DFT results

[PET-OMAD-S+D3(BJ) (machine-learned potential)] Mg₂SiO₄ in Fd3̄m: cell volume per atom = 9.3 Å^3/atom [lab value: volume = 9.36 Å³/atom (diffraction)]
[PET-OMAD-S (machine-learned potential)] WSi3C4 in P3m1: cell volume per atom = 10.9 Å^3/atom
[GFN1-xTB (tight binding)] Ti in P6/mmm, +0.5% axial strain in the [11̄00] direction: cell volume per atom = 18.3 Å^3/atom [lab value: unstrained Ti (P63/mmc): volume = 17.66 Å³/atom (diffraction)]
[DFT (PBEsol)] InAlN₂ in R3̄m, +2% (0001) biaxial strain: cell volume per atom = 10.8 Å^3/atom
[r2SCAN meta-GGA] rutile RuO₂, +2% (001) biaxial strain: cell volume per atom = 10.7 Å^3/atom [lab value: unstrained RuO2 (P42/mnm): volume = 10.45 Å³/atom (diffraction)]
[DFT (PBE)] NbP in I41md: cell volume per atom = 16.0 Å^3/atom
[DFT (PBEsol)] ZrAu₂ in I4/mmm: cell volume per atom = 18.3 Å^3/atom
[PET-OMAD-S (machine-learned potential)] cubic SrF₂, under 12 GPa pressure: cell volume per atom = 14.0 Å^3/atom [lab value: SrF2 (Fm-3m) at ambient pressure: volume = 15.54 Å³/atom (diffraction)]